Crystal	Space group	Case	Theory	Remark	Result	experimental value
AlInSSe2	Cc	-	r2SCAN meta-GGA	-	mean distance from Al to its 4 nearest neighbours 2.371 Å	-
LiSnGaF6	P312, #149	-	HSE06 hybrid DFT	-	calculated band gap 5.21 eV	-
BeHgZnSe3	Imm2	-	DFT-LDA	-	mean electron effective mass 0.08 electron masses	-
ZrNi5	Cmmm, #65	+0.8% [010] uniaxial strain	HSE06 hybrid DFT	-	calculated band gap 0.00 eV	unstrained ZrNi5 (AuBe5 type, F-43m): band gap 0 eV (a metal, no gap)
Hf3NbCN2	I4mm, #107	-	SG4	-	volume 12.9 Å³ per atom	-
HfZrC	Pmn2_1, #31	in the HfTiC lattice	HSE03	-	density of states within about 0.2 eV of the Fermi level 0.494 states/eV per atom	-
AgHgPTe4	Pc, #7	-	vdW-DF3-opt2	-	calculated band gap 0.40 eV	-
ZrCr2Mn	F-43m, #216	-	MACE-MPA-0 (machine-learned potential)	-	lowest optical phonon at the zone centre (negative if imaginary) 166.1 cm⁻¹	-
Mg2HfIn	P4/mmm, #123	-	r2SCAN meta-GGA	-	volume 21.0 Å³ per atom	-
NaFeTiS4	Cm, #8	at a pressure of 2.5 GPa	r2SCAN meta-GGA	doubtful: the cell isn't fully relaxed	volume 18.3 Å³ per atom	-
Cu	-	+2% [110] uniaxial strain	DFT-LDA	-	density of states within about 0.2 eV of the Fermi level 0.277 states/eV per atom; mean Fermi velocity 11.53 10⁵ m/s; Drude plasma energy (mean over directions) 9.454 eV; resistivity times mean free path, ρλ (mean over directions) 6.373 10⁻¹⁶ Ω m²; energy relative to the unstrained cell 2.296 meV/atom; uniaxial stress, positive in tension 3.358 GPa	unstrained Cu (Fm-3m): plasma energy 9.3 eV (bulk, Drude parameter)
RuS2	Pnnm	-	PET-MAD-S 1.6 (machine-learned potential)	-	volume 15.4 Å³ per atom	RuS2 (Pa-3): volume 14.72 Å³/atom (diffraction)
ScAlN2	P-4m2	+1% biaxial strain in the (001) plane	DFT (PBEsol)	-	lowest optical phonon at the zone centre (negative if imaginary) 274.8 cm⁻¹; mean lattice thermal conductivity at 300 K 80.62 W/(m K); lattice thermal conductivity across the c axis at 300 K 92.36 W/(m K); lattice thermal conductivity along the c axis at 300 K 57.13 W/(m K); mean lattice thermal conductivity at 300 K with a single isotope of each element 80.68 W/(m K)	-
Mg2Al2S2Se3	P-3m1, #164	-3% [1-100] uniaxial strain	HSE06+D3	-	calculated smallest direct gap 2.420 eV; energy relative to the unstrained cell 5.961 meV/atom; uniaxial stress, positive in tension -2.841 GPa	-
MnGaSi	I4/mmm	+2% biaxial strain in the (001) plane	DFT (PBEsol)	-	lowest optical phonon at the zone centre (negative if imaginary) 79.62 cm⁻¹	-
YZr3N4	Pm-3m, #221	-	r2SCAN meta-GGA	-	formation energy -1.97 eV per atom	-